tetragonal ordered GeS₀.₅Se₀.₅ (space group P4/nmm, tetragonal) by r2SCAN -> theoretical smallest direct gap 0.728 eV [experiment: GeS0.5Se0.5 (alloy, Pnma): smallest direct gap = 1.38 eV (polarised absorption and photoreflectance)]
tetragonal Sn₂HfBa₃O₉ (space group P4/mmm, tetragonal) by HSE06@PBE -> theoretical smallest direct gap 3.449 eV
Hf3Zr2S10 (space group P-3m1), +4.5% shear strain between [1-100] and [11-20] by PBE+D3(BJ) -> theoretical smallest direct gap 1.229 eV
monoclinic Zn₂HgCd₃S₆ (space group Cm, monoclinic) by LAK -> theoretical smallest direct gap 1.687 eV
SnGe5N8 (space group R-3m), +1% uniaxial strain along [1-100] by HSE06@PBE -> theoretical smallest direct gap 2.092 eV
tetragonal ordered In₀.₅Sc₀.₅N (space group P4̄m2, tetragonal) by GW (G0W0 from PBE) -> theoretical smallest direct gap 2.558 eV
HfZrS2Se2 (space group P3m1) by LDA -> theoretical smallest direct gap 1.107 eV
monoclinic SnPbSr₂O₆ (space group C2/m, monoclinic), +4.5% biaxial strain in the (001) plane by PBE -> theoretical smallest direct gap 0.779 eV
NaH (space group Fm-3m), +1% biaxial strain in the (001) plane by AM05 -> theoretical smallest direct gap 4.539 eV
half-Heusler NiTiSi, -0.8% uniaxial strain along [111] by PBEsol -> theoretical smallest direct gap 1.244 eV
rhombohedral gallium(II) sulfide (space group R3̄m, rhombohedral), -3% uniaxial strain along [1-100] by HSE06@PBE -> theoretical smallest direct gap 2.503 eV [experiment: GaS (3-layer polytype, R-3m): band gap = 2.55 eV (film, room-temperature photoluminescence)]
GaAl3P4 (space group Cm), on the lattice of GaAl3As4 by HSE06@PBE -> theoretical smallest direct gap 2.469 eV